Calculated properties

| crystal | symmetry | system | experimental value | functional | remark | result |
|---|---|---|---|---|---|---|
| tetragonal ZnAg2SiS4 | I-4 | - | - | PET-OMAD-S (machine-learned potential) | - | lowest optical phonon at the zone centre (negative if imaginary) 36.55 cm⁻¹ |
| Ti2Ag | I4/mmm | +1% uniaxial strain along [100] | - | HSE | - | calculated band gap 0.00 eV |
| rhombohedral GaYCO | R-3m | -3% uniaxial deformation along [1-100] | - | GGA-PBEsol | - | volume 13.2 Å³ per atom |
| tetragonal Mg2SiGeAs4 | I-4 | - | - | GGA-PBEsol | doubtful | static dielectric constant 13.5 |
| orthorhombic CoNb2Si2 | Immm | - | - | r²SCAN | - | density 7.127 g/cm³; mean distance to the nearest neighbour 2.403 Å; lattice constant a 3.590 Å; lattice constant b 5.023 Å; lattice constant c 7.776 Å; mean distance from the Co site to its 4 nearest neighbours 2.230 Å |
| monoclinic AsNO | Cc | - | - | EV93 | - | calculated smallest direct gap 3.544 eV |
| tetragonal GaY2La | P4/mmm | - | - | WC | - | density of states within about 0.2 eV of the Fermi level 1.018 states/eV per atom; mean Fermi velocity 2.947 10⁵ m/s |
| triclinic WTaS4 | P1 | - | - | mBEEF | - | calculated band gap 0.00 eV |
| rhombohedral ordered GaSb0.75As0.25 | R3m | - | GaSb0.75As0.25 (alloy, F-43m): band gap = 0.68 eV (polycrystal, 300 K, optical) | TASK | doubtful: the gap is so narrow that the bands may be crossed or inverted | calculated smallest direct gap 0.046 eV |
| trigonal Sn6STe5 | P-3m1 | - | - | GGA-PBEsol | - | volume 29.7 Å³ per atom |
| tetragonal Li7O2Cl3 | I4/mmm | - | - | r²SCAN | - | formation energy -2.04 eV per atom |
| rhombohedral germanium telluride | - | +0.5% uniaxial deformation along [1-100] | - | MACE-MPA-0 (machine-learned potential) | - | energy relative to the unstrained cell 0.099 meV/atom; uniaxial stress, positive in tension 0.228 GPa |
| zinc-blende indium antimonide | - | +2% uniaxial deformation along [110] | unstrained InSb (F-43m): volume = 33.98 Å³/atom (diffraction) | HSE | doubtful: the k-mesh, or the interpolation on it, may be too coarse | volume 35.3 Å³ per atom |
| tetragonal AgTaHf | P4/nmm | - | - | MACE-MPA-0 (machine-learned potential) | without LO-TO splitting | highest zone-center phonon frequency 130 cm⁻¹ |
| orthorhombic Ni5Cr | Cmmm | - | - | HSE | doubtful | volume 11.8 Å³ per atom |
| trigonal In2Ca2S5 | P-3m1 | (0001)-plane biaxial strain: -0.8% | - | r2SCAN+D3(BJ) | - | lowest optical phonon at the zone centre (negative if imaginary) 29.33 cm⁻¹ |
| cubic InPb3O | Pm-3m | - | - | r²SCAN | without LO-TO splitting | highest zone-center phonon frequency 69 cm⁻¹ |
| orthorhombic Mg2Be2STe3 | Pmm2 | - | - | r²SCAN | - | lowest optical phonon at the zone centre (negative if imaginary) 41.40 cm⁻¹ |
| orthorhombic AlFe2Zr2 | Immm | - | - | HSE | - | density of states within about 0.2 eV of the Fermi level 0.446 states/eV per atom; shear modulus (Hill average) 54.99 GPa; Young's modulus (Hill average) 147.8 GPa; Poisson's ratio (Hill average) 0.344; longitudinal speed of sound in a polycrystal 5.879 km/s; transverse speed of sound in a polycrystal 2.869 km/s |
| Sc3AsS2 | P-3m1 | - | - | HSE | doubtful: it includes the strain energy of another functional's geometry | formation energy -1.90 eV per atom |
| YRhPtZn | F-43m | - | - | r²SCAN | - | formation energy -0.78 eV per atom |
| rhombohedral SnMgPb2Te4 | R3m | - | - | GGA-PBEsol | - | mean electron effective mass 0.15 electron masses |
| tetragonal PbBaCl4 | P4/mmm | - | - | rSCAN | - | hole mass (harmonic mean over directions) 1.469 m_e |
| tetragonal Ga2Ni2Ba | I4/mmm | - | - | vdW-DF2 | - | volume 22.0 Å³ per atom |
| triclinic SeTe2 | P1 | (001)-plane biaxial strain: -1% | - | rVV10 | - | volume 31.8 Å³ per atom |
| orthorhombic CsBrF2 | Pnnm | (010)-plane biaxial strain: +0.5% | - | r²SCAN | - | lattice constant a 5.901 Å; lattice constant b 7.669 Å; lattice constant c 4.943 Å; density 3.724 g/cm³; mean distance to the nearest neighbour 2.248 Å; shortest distance from F to its first shell of neighbours 1.973 Å |
| tetragonal Al4NP2As | P-4m2 | - | - | HSE | - | calculated band gap 1.70 eV |
| Ta2WVC4 | Pmm2 | - | - | SevenNet-l3i5 (machine-learned potential) | - | lowest optical phonon at the zone centre (negative if imaginary) 98.19 cm⁻¹ |
| Li2ZnI4 | Cmmm | - | - | r²SCAN | - | static dielectric constant 16.4 |
| ScZrRhCu | F-43m | - | - | HSE | - | density of states within about 0.2 eV of the Fermi level 0.570 states/eV per atom; mean Fermi velocity 4.905 10⁵ m/s; shear modulus (Hill average) 44.01 GPa; Young's modulus (Hill average) 119.1 GPa; elastic constant C11 189.4 GPa; elastic constant C12 108.3 GPa |
| tetragonal Mo2LaSi2C | P4/mmm | uniaxially strained by +2.4% along [110], zero transverse strain | - | r²SCAN | - | density of states within about 0.2 eV of the Fermi level 0.434 states/eV per atom; energy relative to the unstrained cell 9.236 meV/atom; uniaxial stress, positive in tension 7.321 GPa |
| trigonal Cu2TeF6 | P-31m | - | - | r²SCAN | - | mean electron effective mass 0.56 electron masses |